DFT results

Ga4BAs4Sb [R3m], (11-20) surface, 5.9 Å film; PBEsol; calculated lowest direct band-gap energy E_dir 0.206 eV
GeSi₃C [R3̄m]; HISS (remark: doubtful); calculated lowest direct band-gap energy E_dir 0.253 eV
Al₅P₂Sb₃ [Imm2], (100)-oriented surface, 4.2 Å thin film; sX-LDA; calculated lowest direct band-gap energy E_dir 2.066 eV
AgAsO3 [C2/m], (110) surface, 8.2 Å film; HISS; calculated lowest direct band-gap energy E_dir 3.942 eV
ReSeTe [P-1]; HSE06+D3; calculated lowest direct band-gap energy E_dir 1.485 eV
RbCl₂ [I4/mmm]; TASK; calculated lowest direct band-gap energy E_dir 3.618 eV
Al₂InNP₂ [I4̄m2]; HSE06; calculated lowest direct band-gap energy E_dir 1.049 eV; reciprocal of the direction-averaged inverse hole effective mass 0.289 mₑ
1T-hafnium diselenide, sheet, number of layers: 2; rev-vdW-DF2; calculated lowest direct band-gap energy E_dir 1.387 eV [observed: bulk HfSe2 (1T, P-3m1): smallest direct gap = 2.02 eV (reflectivity)]
HfSn3S5Se3 [Pm], sheet, 1 layer; r2SCAN+rVV10+SOC; calculated lowest direct band-gap energy E_dir 1.114 eV
SrCdAsI [R-3m], sheet, 2 layers; HSE06+D3; calculated lowest direct band-gap energy E_dir 1.445 eV
InCd₂CuSe₄ [Cm], (010)-oriented surface, 4.2 Å thin film; HISS; calculated lowest direct band-gap energy E_dir 2.641 eV [observed: bulk InCd2CuSe4 (alloy, F-43m): band gap = 1.05 eV]
Bi₃ScS₆ [P2₁/m], (001)-oriented surface, 11.0 Å thin film; optPBE-vdW; calculated lowest direct band-gap energy E_dir 0.993 eV
PtSe₂Br₂ [C2/m], sheet, number of layers: 3; r2SCAN+D3(BJ); calculated lowest direct band-gap energy E_dir 1.139 eV
AlIn₄As₅ [I4̄], (100)-oriented surface, 9.5 Å thin film; N12-SX; calculated lowest direct band-gap energy E_dir 1.574 eV
PdK₂Te₂ [Immm]; HISS; calculated lowest direct band-gap energy E_dir 2.244 eV
Pb₃S₂Br₂ [C2/m], (110)-oriented surface, 8.0 Å thin film; HSE06; calculated lowest direct band-gap energy E_dir 2.956 eV
InScS₂ [R3̄m]; TASK; calculated lowest direct band-gap energy E_dir 2.030 eV
TiS₃ (titanium trisulfide) [Cmcm], sheet, number of layers: 2; HSE06+D3; calculated lowest direct band-gap energy E_dir 1.045 eV; reciprocal of the direction-averaged inverse hole effective mass 0.439 mₑ [observed: bulk TiS3 (P21/m): optical gap = 1.0 eV (rounded literature value)]
Ba₂SeTe [Pmmn], (100)-oriented surface, 11.9 Å thin film; HSEsol; calculated lowest direct band-gap energy E_dir 2.096 eV
HgZn2Te3 [I-4m2]; HSE06; calculated lowest direct band-gap energy E_dir 1.265 eV
Sn₂CaK₂S₄ [C2/m]; N12-SX; calculated lowest direct band-gap energy E_dir 1.790 eV
lithium tungstate-IV [C2/c], (001)-oriented surface, 12.5 Å thin film; sX-LDA; calculated lowest direct band-gap energy E_dir 5.139 eV
stannite HgCu₂GeTe₄ [I4̄2m], (100)-oriented surface, 6.1 Å thin film; HSEsol+SOC; calculated lowest direct band-gap energy E_dir 1.000 eV
BiInCsH [P3m1], (112̄0)-oriented surface, 7.1 Å thin film; r2SCAN; calculated lowest direct band-gap energy E_dir 1.266 eV
Hf₃N₄ (hafnium(IV) nitride) [R3̄m], (112̄0)-oriented surface, 6.8 Å thin film; HSE12; calculated lowest direct band-gap energy E_dir 2.520 eV [observed: bulk Hf3N4 (cubic Th3P4 type, I-43d): band gap = 1.8 eV (nearly direct; spectroscopy combined with theory, soft X-ray spectroscopy)]
SnO [Pca21]; rVV10; calculated lowest direct band-gap energy E_dir 2.094 eV [observed: SnO (P4/nmm): smallest direct gap = 2.27 eV]
RaTe (radium telluride), (110) film, ~13 Å thick, outermost Ra replaced by Sr; HSE03; calculated lowest direct band-gap energy E_dir 1.813 eV
Mo₂S₂SeTe [C2/m], sheet, number of layers: 3; r2SCAN+rVV10; calculated lowest direct band-gap energy E_dir 1.413 eV
TlCsO₂ [R3̄m], (112̄0)-oriented surface, 5.3 Å thin film; HSE06; calculated lowest direct band-gap energy E_dir 3.179 eV
VCa₃N₃ [Cmcm], (001)-oriented surface, 10.0 Å thin film; HSE06; calculated lowest direct band-gap energy E_dir 1.288 eV
Cu₂YLaO₄ [P3̄m1], (112̄0)-oriented surface, 9.2 Å thin film; HSE06; calculated lowest direct band-gap energy E_dir 3.399 eV
Ga₅InSe₅S [Cm], sheet, 1 layer thick; HSE06+D3; calculated lowest direct band-gap energy E_dir 2.948 eV